Computed values

According to r2SCAN meta-GGA, Mn3RhN antiperovskite has an average 400–700 nm optical absorption per particle volume for a small spherical nanoparticle in water of 13.7 μm² per μm³. According to HSE06 hybrid DFT, In3Sb5O12 (space group I-43m) has a theoretical bandgap of 3.55 eV. According to r²SCAN, from the Fermi surface, Pd2AgBi (space group Fm-3m) has an average plasma frequency ωp of 5.92 eV. According to HSE06 hybrid DFT, ZnCr3(SO4)6 (space group R3) has a magnetization M of 0.24 Bohr magnetons per atom. At the Meep, on r²SCAN+rVV10 with the gap of G₀W₀@r²SCAN level, Si2BAs (space group I-42d) (gap: G0W0, wavelength: 193, period: 100, width: 30, height: 150) shows a wire-grid PER at 193 nm of 24.5 dB and a transmittance of the wire-grid polariser at a wavelength of 193 nm of 42 %. At the r2SCAN meta-GGA level, the (0 1 1) facet of TlICl4 (space group Fddd) shows an E_vac − E_VBM of 6.97 eV. According to r²SCAN, from the Fermi surface, Sr4Nb5O15 (space group C2/m) has an average plasma frequency ωp of 3.67 eV. According to r2SCAN meta-GGA, KIrSe2 (space group R-3m) has a heat of formation of -0.77 eV per atom. According to a learned potential, in random cells that it relaxed and DFT didn't, Rh4In3Ga (space group P4/mmm) (pair: Ga In) has an E_ord (MLIP energies, cells relaxed with the MLIP and not DFT) of 17 meV/atom. At the r2SCAN meta-GGA level, the (30-31) surface of Sr2Au6Ge3 (space group P-62m) shows a surface energy of 0.81 J m-2. According to r²SCAN, with independent particles, AgCr2Se4 (space group Fd-3m) has a film extinction coefficient at 365 nm of 1.69 and a film n at 365 nm of 2.87. At the DFT-LDA level, the (111) surface of Ti6IrGa (space group Pm-3) shows a work function φ of 3.74 eV. At the r²SCANh level, lanthanum beryllate (space group C2/c) shows a theoretical minimum vertical gap between the valence and conduction bands of 5.51 eV, a bandgap calculated with spin–orbit coupling (SOC) of 5.42 eV, a crystal density of 6.10 g/cm3 and a decomposition energy (negative if stable) of 8 meV/atom. When La2Be2O5 (C2/c) is measured, the density is 6.061 g/cm³ (monoclinic, single crystal). At the HSE06 hybrid DFT level, Ba4InNbO8 (space group Cmmm) shows a theoretical bandgap of 4.65 eV. According to r²SCAN+U, Mg2V4O9 (space group Cc) has a shear modulus μ of 95 GPa and an elastic modulus (E) of 246 GPa. At the r²SCAN+rVV10 level, the (1 3 0) facet of Mg3TeSe2 (space group Immm) shows an E_vac − E_VBM of 5.31 eV. According to TASK, AgMg2GaS4 (space group I-42m) has a theoretical smallest vertical gap minus fundamental gap at the TASK level of 0.12 eV. According to r2SCAN meta-GGA, Bi2O2(BO3) (space group Cmc21) has a shear modulus μ of 45 GPa and an elastic modulus (E) of 115 GPa. At the the Bethe-Salpeter equation for an X-ray absorption spectrum (on r²SCAN's bands) level, huntite-type yttrium aluminum borate (element: O, site: O2) (remark: at one of O's 3 sites) shows a X-ray absorption cross section at the first maximum of the oxygen K edge from the Bethe–Salpeter equation of 1.43 Mb. At the HSE06, on the structure from r²SCAN+U, of the electrons alone, at long wavelengths level, MgFeGe2O6 (space group C2/c) shows a refraction index of 1.820 and a Δn of 0.052. At the GW (G₀W₀@r²SCAN) level, carbon (space group Immm) shows a theoretical bandgap of 1.77 eV. In experiments on C (diamond, Fd-3m), the band gap is 5.4 eV (0 K). According to r2SCAN meta-GGA, Cu2MgSiTeS3 (space group Cm) has a phonon thermal conductivity κph in the direction where it is highest, from the Boltzmann equation with r2SCAN at room temperature of 4.75 W/mK. According to G0W0 with spin-orbit coupling, perrierite-type Sr4Ti5Si4O22 (space group C2/m) has a theoretical bandgap of 4.50 eV. At the r2SCAN meta-GGA level, Hf2TcAl (space group P4/mmm) shows a shear modulus μ of 88 GPa and an elastic modulus (E) of 222 GPa. According to r²SCAN+rVV10, cadmium orthophosphate (space group P21/c) has a shear modulus μ of 31 GPa and an elastic modulus (E) of 82 GPa. According to r²SCAN+rVV10, HfMoP (space group P-62m) has an intraband plasma frequency for a-axis polarisation of 2.12 eV, an ωp,b of 2.12 eV, an intraband plasma frequency for c-axis polarisation of 3.32 eV and a largest principal plasma frequency of 3.32 eV. According to r²SCAN+rVV10, Cs2Al2As2O7 (space group Imm2) has a heat of formation of -2.35 eV per atom. According to HSE06 hybrid DFT, K3NaMo2O8 (space group C2/c) has a theoretical minimum vertical gap between the valence and conduction bands of 5.96 eV. At the r2SCAN meta-GGA level, Rb3GdBr6 (space group C2/c) shows a V/N of 38.2 Å³/atom. At the r2SCAN meta-GGA level, A15 Mo3Ga shows a heat of formation of -0.19 eV per atom. In experiments on it, the formation enthalpy is -66.4 kJ/mol, or -0.172 eV/atom (powder, high-temperature direct synthesis calorimetry). At the r2SCAN meta-GGA level, the (1 2 0) facet of Y4Ga2O (space group P21/m) shows a surface energy of 1.05 J m-2. At the r²SCAN, from the optical spectrum level, ZrFe3Ge2 (space group Pmmn) (wavelength: 633, thickness: 10) shows a Drude plasma energy ħω_p of 2.32 eV.